Computed values

With PBE0, we obtain for AuSbO2 (P3m1) a calculated band-gap energy of 3.0 eV.
With PBE+D3(BJ), we obtain for Bi3Se4 (R-3m) (+0.8% axial strain in the [1-100] direction) a lattice parameter c of 36.83 angstrom, a density of 7.903 g/cm³, a mean NN distance of 2.909 angstrom, a distance from selenium to the closest atom in its first coordination shell of 2.862 angstrom, a longest Se–X distance (X = first-shell neighbor) of 3.148 angstrom and a mean strain normal to the load axis of -0.405 %. Measurements on unstrained Bi3Se4 (R-3m) find a = 4.29, c = 41.1 Å.
With PET-OMAD-S (machine-learned potential), we obtain for Ga6InAlN8 (P-42m) ((001) in-plane biaxial strain of -1%) a strain-induced change in total energy of 1.711 meV per atom and an average of the two in-plane principal stresses (tension taken as positive) of -2.398 GPa.
Calculations on HgCd2SeTe2 (I-4m2) with Stillinger-Weber (force field) yield a volume of 32 Å^3/atom.
Calculations on TaGe2 (I4/mmm) with rev-vdW-DF2 (remark: without LO-TO splitting) yield a highest phonon wavenumber at q = 0 (without LO–TO splitting) of 216 cm⁻¹.
With PBE+U, we obtain for MgNi3Zn3O8 (R-3m) a unit-cell parameter a of 5.978 angstrom and a lattice parameter c of 14.52 angstrom.
Calculations on LiCdAuSn (F-43m) (on the lattice of LiInAuSn) with r2SCAN+D3(BJ) yield a DOS within ~0.2 eV of EF of 0.246 states/eV per atom.
Calculations on SrZrZn6Ge3 (P-6) with BLYP yield a volume of 19 Å^3/atom.
Calculations on AuCuGa2O4 (P-6m2) with PW91 yield an electron band mass of 0.43 mₑ.
Calculations on SrO (Fm-3m) (with the lattice vectors of BaO) with PBE+D3 yield an elastic stiffness c44 of 49.99 GPa.
Calculations on SnSi3S8 (C2) (+1.8% shear strain between [010] and [001]) with HSE06 yield a calculated band-gap energy of 3.4 eV.
Calculations on Hf2ZrNb2N5 (R3m) (+3.6% uniaxial strain along [11-20]) with PET-OMAD-S (machine-learned potential) yield a strain-induced change in total energy of 12.21 meV per atom and a uniaxial stress (+ tensile, − compressive) of 9.155 GPa.
With PBEsol, we obtain for HfZrTi2O8 (Imm2) (+0.8% biaxial strain in the (001) plane) a unit-cell parameter a of 6.720 angstrom, a unit-cell parameter b of 6.733 angstrom, a lattice parameter c of 6.143 angstrom, a density of 5.896 g/cm³, a mean NN distance of 1.967 angstrom and a distance from hafnium to the closest atom in its first coordination shell of 2.067 angstrom.
Calculations on ZrV4N5 (Immm) (-1.2% uniaxial strain along [100]) with GFN1-xTB (tight binding) (remark: doubtful: it relaxed to a cell whose proportions differ from the given one's by over 8%) yield a strain-induced change in total energy of 1.324 meV per atom and a uniaxial stress (+ tensile, − compressive) of -3.591 GPa.
With LDA, we obtain for Sc2Ge2S5 (P-3m1) (remark: without LO-TO splitting) a highest phonon wavenumber at q = 0 (without LO–TO splitting) of 363 cm⁻¹.
Calculations on MoSeTe (P-6m2) (+0.75% axial strain in the [1-100] direction) with PBE+D3(BJ) yield a mean strain normal to the load axis of -0.139 %.
With PBEsol, we obtain for SrNi2As2 (P4/nmm) a volume of 17 Å^3/atom.
Calculations on Be (P63/mmc) with r2SCAN yield a wavenumber of the lowest-lying optical phonon at the Brillouin zone centre (negative if imaginary) of 475.5 cm⁻¹.
With LDA, we obtain for Pt5CdAs (P4/mmm) a DOS within ~0.2 eV of EF of 0.451 states/eV per atom.
Calculations on TiSnSi2O8 (Immm) with PBEsol (remark: without LO-TO splitting) yield a highest phonon wavenumber at q = 0 (without LO–TO splitting) of 838 cm⁻¹.
Calculations on CuPt-ordered GaAlAs2 with SevenNet-0 (machine-learned potential) (remark: without LO-TO splitting) yield a highest phonon wavenumber at q = 0 (without LO–TO splitting) of 293 cm⁻¹.
With MEAM (force field), we obtain for TiN (+0.5% axial strain in the [110] direction) a volume of 10 Å^3/atom. Experimentally, unstrained TiN (Fm-3m) has a volume of 9.49 Å³/atom (diffraction).
Calculations on W2ZrTiN4 (Pmm2) with PBEsol yield a formation energy per atom of -1.0 eV per atom.
Calculations on CoB (Cmcm) with PW91 yield a calculated band-gap energy of 0.0 eV. As measured, CoB (Pnma) has a band gap of 0 eV (a metal, no gap).